{"compound": "Ni4Pt5", "system": "(001) film, about 8 Å thick ({210} on the underlying cubic axes)", "method": "r²SCAN", "net magnetic moment μ [μB per atom]": 0.6}
{"compound": "Ni3Pt2", "space_group": "I4/mmm", "system": "(101) slab, 5.3 Å film", "method": "PBEsol", "net magnetic moment μ [μB per atom]": 0.6}
{"compound": "Ti4NbGa3", "space_group": "I4/mcm", "system": "(100) surface, 10.1 Å film", "method": "r2SCAN+D3(BJ)-ATM", "net magnetic moment μ [μB per atom]": 0.5}
{"compound": "AgCo2", "space_group": "P-3m1", "system": "(10-10) slab, 6.8 Å film", "method": "PBEsol+SOC", "net magnetic moment μ [μB per atom]": 1.2}
{"compound": "B1 uranium arsenide", "method": "MS-PBEl", "net magnetic moment μ [μB per atom]": 1.3}
{"compound": "NiVBaAs2", "space_group": "I-4m2", "system": "(100) slab, 7.9 Å film", "method": "PBEsol", "net magnetic moment μ [μB per atom]": 0.2}
{"compound": "MnFe7", "space_group": "Cmmm", "system": "(010) surface, 9.8 Å film", "method": "PBEsol", "remark": "doubtful", "net magnetic moment μ [μB per atom]": 2.0}
{"compound": "TlTbSe2", "space_group": "R-3m", "method": "PBEsol+U", "net magnetic moment μ [μB per atom]": 1.5}
{"compound": "CdV2Br6", "space_group": "C2/m", "method": "LDA", "remark": "not the ground state", "net magnetic moment μ [μB per atom]": 0.7}
{"compound": "Pt2Fe", "system": "(10-10) film, about 15 Å thick, with Os for the outermost Fe", "method": "r²SCAN", "net magnetic moment μ [μB per atom]": 1.2}
{"compound": "XA-type CoFe2Si", "method": "r²SCAN", "net magnetic moment μ [μB per atom]": 1.3, "observed": "saturation moment per atom 1.22 μB (polycrystal, 5 K, SQUID magnetometry at 5 T)"}
{"compound": "ZnAu2Mn", "space_group": "Fm-3m", "system": "(110) slab, 4.4 Å film", "method": "optPBE-vdW", "net magnetic moment μ [μB per atom]": 1.1}
{"compound": "PtNi4", "space_group": "I4/m", "system": "(110) surface, 4.0 Å film", "method": "LDA", "net magnetic moment μ [μB per atom]": 0.6}
{"compound": "AuPdV", "space_group": "I4mm", "system": "(110) slab, 7.8 Å film", "method": "MVS", "remark": "doubtful", "net magnetic moment μ [μB per atom]": 0.3}
{"compound": "BaPbFeNbO6", "space_group": "F-43m", "method": "SCAN", "net magnetic moment μ [μB per atom]": 0.5}
{"compound": "TaNbFe2Co2Ga2", "space_group": "P-4m2", "method": "MS2", "net magnetic moment μ [μB per atom]": 0.2}
{"compound": "MoCs2OCl5", "space_group": "I4mm", "system": "(100) slab, 10.7 Å film", "method": "LDA", "net magnetic moment μ [μB per atom]": 0.1}
{"compound": "GdCd2", "space_group": "P6/mmm", "method": "LDA+U+SOC", "net magnetic moment μ [μB per atom]": 2.5}
{"compound": "Ni7Co4Fe", "space_group": "P-1", "method": "r²SCAN", "net magnetic moment μ [μB per atom]": 1.3}
{"compound": "AlNi7", "space_group": "I4/mmm", "system": "(100) slab, 8.7 Å film", "method": "r²SCAN", "net magnetic moment μ [μB per atom]": 0.5}
{"compound": "Gd2ZrO5", "space_group": "Cmcm", "method": "PBEsol", "net magnetic moment μ [μB per atom]": 1.8}
{"compound": "FeMn3Ni4", "space_group": "I4/mmm", "method": "HSE06", "net magnetic moment μ [μB per atom]": 2.3}
{"compound": "SrRuNiO6", "space_group": "P312", "method": "r²SCAN", "net magnetic moment μ [μB per atom]": 0.2}
{"compound": "Co6Ru", "space_group": "R-3", "system": "(10-11) slab, 4.1 Å film", "method": "r2SCAN+rVV10", "net magnetic moment μ [μB per atom]": 1.9}